When LaB6 (Pm-3m) is calculated with GGA-PBE, the enthalpy of formation is -0.56 eV per atom. Experiment gives it a formation enthalpy of -400.4 kJ/mol (298 K, solution calorimetry in Pt). We ran GGA-PBEsol on PtGeO$_{2}$ (R$\bar{3}$m) and found that its enthalpy of formation is -0.73 eV per atom. When Cd$_{2}$HgSSe$_{2}$ (I$\bar{4}$m2) is calculated with PET-OMat-S (machine-learned potential), the enthalpy of formation is -0.48 eV per atom. When B1 cadmium(II) selenide is calculated with PET-OMat-S (machine-learned potential), the enthalpy of formation is -0.48 eV per atom. Experiment gives CdSe (P63mc) a formation enthalpy of -32.6 kcal/mol, or -0.707 eV/atom (300 K). We ran PET-OMAD-S (machine-learned potential) on HgZn$_{2}$Se$_{2}$Te (P3m1) and found that its enthalpy of formation is -0.42 eV per atom. When Zr3Hf (Pm-3m) is calculated with GGA-PBE (remark: doubtful: it includes the strain energy of another functional's geometry), the enthalpy of formation is 0.06 eV per atom. We ran MACE-MPA-0 (machine-learned potential) on Ru$_{2}$IrNi (P3m1) and found that its enthalpy of formation is 0.05 eV per atom. When ordered Mg$_{3}$Sb$_{0.5}$As$_{1.5}$ (Cm) is calculated with PET-OMAD-S (machine-learned potential), the enthalpy of formation is -0.54 eV per atom. When VW3N4 (P-6m2) is calculated with PET-OMAD-S (machine-learned potential), the enthalpy of formation is -0.62 eV per atom. When HfVCSi (P4/mmm) is calculated with GGA-PBEsol, the enthalpy of formation is 0.15 eV per atom. We ran GGA-PBEsol on MoIr (P-3m1) and found that its enthalpy of formation is -0.06 eV per atom. When CuAu-type In$_{0.5}$Ga$_{0.5}$P is calculated with PET-OMAD-S (machine-learned potential), the enthalpy of formation is -0.28 eV per atom. When AuAg$_{2}$Sn (P$\bar{6}$m2) is calculated with GGA-PBEsol, the enthalpy of formation is 0.06 eV per atom. We ran GGA-PBEsol on chalcopyrite CuTlSe$_{2}$ and found that its enthalpy of formation is -0.21 eV per atom. Experimentally, it has a formation enthalpy of -97.2 kJ/mol (298 K, EMF). When RuOs$_{3}$Si$_{4}$ (Im$\bar{3}$m) is calculated with LDA, the enthalpy of formation is -0.47 eV per atom. We ran GGA-PBE on ordered Al$_{0.5}$In$_{0.5}$N (R$\bar{3}$m) (remark: doubtful: it includes the strain energy of another functional's geometry) and found that its enthalpy of formation is -0.28 eV per atom. When NbIrCo$_{2}$ (P4/mmm) is calculated with r²SCAN (remark: doubtful: it includes the strain energy of another functional's geometry), the enthalpy of formation is -0.24 eV per atom. When Rb3NbO8 (I-42m) is calculated with GGA-PBEsol, the enthalpy of formation is -1.50 eV per atom. When lithium carbodiimide (I4/mmm) is calculated with PET-OMat-S (machine-learned potential), the enthalpy of formation is -0.77 eV per atom. We ran TPSS on Al$_{3}$PAsSb (Imm2) (remark: doubtful: it includes the strain energy of another functional's geometry) and found that its enthalpy of formation is -0.37 eV per atom. We ran SCAN on Al4Sb3As (R3m) (remark: doubtful: it includes the strain energy of another functional's geometry) and found that its enthalpy of formation is -0.27 eV per atom. When Zr$_{2}$VCN$_{2}$ (P3m1) is calculated with GGA-PBE (remark: doubtful: it includes the strain energy of another functional's geometry), the enthalpy of formation is -1.27 eV per atom. We ran LDA on ScInGaN3 (P3m1) and found that its enthalpy of formation is -0.86 eV per atom. When rock-salt ScSb (Fm-3m) is calculated with r²SCAN (remark: doubtful: it includes the strain energy of another functional's geometry), the enthalpy of formation is -1.14 eV per atom. Experiment gives it a formation enthalpy of -224 kJ/mol, or -1.161 eV/atom (298 K, direct synthesis calorimetry). We ran GGA-PBE on ScAlGaN$_{3}$ (P3m1) and found that its enthalpy of formation is -0.97 eV per atom. When SrZn$_{2}$As$_{2}$ (P$\bar{3}$m1) is calculated with LDA, the enthalpy of formation is -0.67 eV per atom. When Ca$_{4}$S$_{3}$O (Pm$\bar{3}$m) is calculated with GGA-PBEsol, the enthalpy of formation is -2.26 eV per atom. We ran GGA-PBE on In$_{3}$Sn (I4/mmm) (remark: doubtful: it includes the strain energy of another functional's geometry) and found that its enthalpy of formation is 0.02 eV per atom. We ran LAK on Ca3NSb (Pm-3m) and found that its enthalpy of formation is -1.15 eV per atom. When CuIr (P4/mmm) is calculated with GGA-PBEsol, the enthalpy of formation is 0.29 eV per atom. When BeZnS2 (P3m1) is calculated with GGA-PBEsol, the enthalpy of formation is -0.92 eV per atom. We ran GGA-PBE on K$_{2}$MgI$_{4}$ (I4/mmm) and found that its enthalpy of formation is -1.38 eV per atom.